| Formula | Space group | measured | Theory | Remark | Volume [Å³/atom] |
|---|---|---|---|---|---|
| tetragonal VTa<sub>2</sub>Si<sub>2</sub> | P4/mbm, #127 | - | MACE-MPA-0 (machine-learned potential) | - | 15 |
| rhombohedral CsPbAs | R3m, #160 | - | r2SCAN | - | 38 |
| monoclinic La<sub>2</sub>GeI<sub>2</sub> | C2/m, #12 | La2GeI2 (P-3m1): volume = 37.29 Å³/atom (diffraction) | vdW-DF-C09 | - | 36 |
| La6PSb5 | C2/m | - | PBEsol | - | 32 |
| tetragonal V<sub>2</sub>Pd<sub>5</sub>Au | I4/mmm, #139 | - | PBEsol | not the ground state | 14 |
| orthorhombic Cs<sub>4</sub>Pb<sub>2</sub>Cl<sub>4</sub>IBr<sub>3</sub> | Amm2, #38 | - | PBEsol | - | 41 |
| tetragonal CaPt<sub>2</sub>GeSi | P4/nmm, #129 | - | PET-OMAD-S (machine-learned potential) | - | 18 |
| monoclinic SrGaNbO<sub>5</sub> | C2/c, #15 | - | SevenNet-0 (machine-learned potential) | - | 14 |
| tetragonal YSc<sub>4</sub>Ir<sub>5</sub> | P4/mmm, #123 | - | r2SCAN+rVV10 | - | 17 |
| tetragonal Co<sub>3</sub>Al | I4/mmm, #139 | - | EAM (force field) | - | 12 |
| Ba4LaO5 | I4 | - | r2SCAN | - | 20 |
| triclinic CsRbK<sub>2</sub>PdPtTe<sub>4</sub> | P1, #1 | - | HSE06 | - | 35 |
| tetragonal PtSe | P4<sub>2</sub>/m, #84 | - | PBEsol | - | 19 |
| triclinic Y<sub>2</sub>P<sub>2</sub>TeSe | P-1, #2 | - | PET-MAD-S 1.6 (machine-learned potential) | - | 23 |
| Fe2Pt2Ni3 | C2/m | - | MACE-MPA-0 (machine-learned potential) | - | 13 |
| Cu4Al4S4Te3Se | Pm | - | PBEsol | - | 22 |
| B2TeSeS2 | P-1 | - | LDA | - | 22 |
| monoclinic In<sub>3</sub>Au<sub>2</sub>Sb<sub>3</sub>P<sub>2</sub> | C2/m, #12 | - | PBEsol | - | 23 |
| rhombohedral PdCu | R-3m, #166 | PdCu (Pm-3m): volume = 13.34 Å³/atom (diffraction) | r2SCAN | - | 13 |
| Ni3Zn3Ga | R-3m | - | r2SCAN | - | 13 |
| Rb2AlInBi2H2 | Pm | - | MACE-MPA-0 (machine-learned potential) | - | 30 |
| AgBi3Te4 | I4/mmm | - | r2SCAN | - | 32 |
| rhombohedral Fr<sub>2</sub>HCl | R-3m, #166 | - | r2SCAN | - | 40 |
| hexagonal CrPt<sub>5</sub> | P-62m, #189 | - | PBEsol | - | 15 |